Compound; Space group; Functional; Result; measured
PdNaPSe4; Fmmm; DFT-PBE; "calculated largest Eg near the Fermi energy 0.717 eV; calculated E_gap (HOMO-LUMO) 0.717 eV"; -
CoTiO3; R-3; MACE-MPA-0 (machine-learned potential); volume 11 A^3/atom; volume = 10.31 Å³/atom (diffraction)